Simulation summary

CdZnSeTe (R3m, rhombohedral), (11-20) surface, 8.6 Å thick by PBE+D3 → calculated bandgap energy 1.64 eV
beta-Si₃N₄, (0001) surface, 5.9 Å thick by HSE06@PBE → calculated bandgap energy 3.63 eV; vs experimental value: bulk Si3N4 (amorphous): band gap 5.0 eV (approximate value)
Janus SnSSe (P3m1), sheet, 4 layers by HSE06@PBE → calculated bandgap energy 1.07 eV; vs experimental value: SnSSe (alloy, P-3m1): band gap 1.59 eV (nanostructure, diffuse reflectance)
ordered InSe₀.₅S₀.₅ (Pm, monoclinic), isolated sheet, N = 2 layers by HSE06@PBE → calculated bandgap energy 1.93 eV
K₂TaNbO₆ (Imm2, orthorhombic) by PBE → calculated bandgap energy 2.20 eV; vs experimental value: KTa0.5Nb0.5O3 (alloy): band gap 3.6 eV
Li₂HfN₂ (P-3m1, trigonal), (10-11) surface, 10.0 Å thick by r²SCAN → calculated bandgap energy 1.47 eV
Al, (311) film, about 11 Å thick by RPBE → calculated bandgap energy 0.00 eV
BaPbMoWO₈ (I-4, tetragonal) by SCAN → calculated bandgap energy 3.80 eV
AlSb, (110) surface, 13.2 Å thick by HSE06@PBE → calculated bandgap energy 1.25 eV; vs experimental value: bulk AlSb (zincblende, F-43m): band gap 1.63 eV
ordered PbS₀.₇₅Se₀.₂₅ (R-3m, rhombohedral), (11-20) surface, 4.2 Å thick by HSE03 → calculated bandgap energy 2.15 eV
CuAu₂ (C2/c, monoclinic), (001) surface, 11.4 Å thick by LDA → calculated bandgap energy 0.00 eV
LiBi (P4/mmm, tetragonal), (110) surface, 9.4 Å thick by WC → calculated bandgap energy 0.00 eV; vs experimental value: bulk LiBi (α, L1_0, P4/mmm): band gap 0 eV (a metal, no gap)